Simulation summary

Crystal; Symmetry; System; Method; Remark; Result; measured
GeSi3C3Sn; P3m1, no. 156; -; SevenNet-l3i5 (machine-learned potential); doubtful: it includes the strain energy of another functional's geometry; formation energy from the elements 0.0 eV/atom; -
W3MoO12; Pmm2; +0.75% biaxial strain in the (100) plane; MACE-MPA-0 (machine-learned potential); -; "strain energy per atom 1.092 meV/atom; average in-plane stress (σ_xx + σ_yy)/2 (tensile > 0) 1.583 GPa"; -
ordered Hg0.5Zn0.5Te; R-3m, no. 166; -; r²SCAN; -; mean atomic volume 26 Å³/atom; -
Sr2InTaO6; I4/m, no. 87; -; HSE06@PBE; -; calculated VBM–CBM gap 6.1 eV; Sr2InTaO6 (P21/c): band gap 3.84 eV (powder, diffuse reflectance)
cubic CsGeI3; Pm-3m, no. 221; -; CHGNet 0.3.0 (machine-learned potential); -; mean atomic volume 44 Å³/atom; CsGeI3 (R3m): volume 42.79 Å³/atom (293 K, diffraction)
MgZn4O5; R3m; -1.5% biaxial strain in the (0001) plane; PBE; -; mean atomic volume 12 Å³/atom; -
TaW5N6; Pm, no. 6; -0.8% biaxial strain in the (001) plane; r²SCAN; -; "DOS near E_F (about ±0.4 eV) 0.431 states/eV per atom; strain energy per atom 2.582 meV/atom; average in-plane stress (σ_xx + σ_yy)/2 (tensile > 0) -4.910 GPa"; -
Hf2CN; P4/mmm, no. 123; -; PBE; -; mean atomic volume 12 Å³/atom; -
BiScO3; R-3c; -; PBEsol; without LO-TO splitting; highest optical phonon frequency at Γ 673 cm^-1; -
TiGe; P63/mmc, no. 194; -; LDA; -; DOS near E_F (about ±0.2 eV) 0.281 states/eV per atom; -
TiMoRu6; P-6m2, no. 187; -1.6% biaxial strain in the (11-20) plane; PBEsol; -; mean atomic volume 14 Å³/atom; -
HgCdSeTe; Pmm2, no. 25; -; Stillinger-Weber (force field); without LO-TO splitting; highest optical phonon frequency at Γ 232 cm^-1; -